Calculated properties

[HSE06 hybrid DFT] CaTaF7 [Pmmn]: calculated direct gap Eg^dir = 7.76 eV, density ρ = 4.23 g/cc, formation energy with respect to competing phases = -66 meV atom⁻¹
[r2SCAN meta-GGA] N₆Ta₂Y₃ [I4/mmm, tetragonal]: shear modulus = 90 GPa, elastic modulus = 233 GPa
[DFT (PBE)] GePtY [Pnma, orthorhombic]: volume per atom = 20 Å³/atom
[HSE06 hybrid DFT] Ag2HgP2 [Cmcm]: calculated energy gap = 0.6 eV
[DFT (PBE)] TiMo [Fd-3m]: volume per atom = 16 Å³/atom
[r2SCAN meta-GGA] AgUO2(PO4) [P4/nmm]: magnetization M = 0.0 μ_B/atom
[HSE06 hybrid DFT] LaMnO3 [P21/c]: Eg^HSE06 = 1.16 eV [experiment: LaMnO3 (Pnma): optical gap = 1.1 eV (at an unstated temperature, by optical measurements)]
[r2SCAN+U] IrMn₂O₆Ti [R3, rhombohedral]: density ρ = 6.76 g/cc, formation energy with respect to competing phases = 96 meV atom⁻¹, total density of states (TDOS) at EF = 0.31 per eV per atom
[r2SCAN meta-GGA] Ni₃Pt [Pnma, orthorhombic]: magnetization M = 0.7 μ_B/atom [experiment: Ni0.75Pt0.25 (alloy): saturation moment per atom = 0.44 μB]
[r2SCAN meta-GGA] GaLuO₃ [R3c, rhombohedral]: volume per atom = 11 Å³/atom
[r2SCAN+rVV10] AuBr₆Rb [F-43m, cubic]: formation energy = -0.5 eV/atom
[HSE06 hybrid DFT] K₄NbO₁₂Sb₃ [R-3m, rhombohedral]: calculated energy gap = 3.9 eV
[r2SCAN meta-GGA] Be₄CrTi [P-3m1, trigonal]: volume per atom = 10 Å³/atom
[r2SCAN+rVV10] Ba₂BiIO₃ [C2/m, monoclinic]: formation energy = -2.2 eV/atom
[PBEsol+DMFT at 600 K, paramagnetic] La₂Mn₃O₃P₃Y [P4/nmm, tetragonal]: largest unscreened (instantaneous) local moment along one axis within DMFT = 4.39 μ_B, largest PM-state long-lived site magnetic moment along one axis calculated with DMFT = 4.3 μ_B, paramagnetic DFT+DMFT gap = 0.6 eV
[r2SCAN meta-GGA] NaIrSbO6 [P2/c]: volume per atom = 13 Å³/atom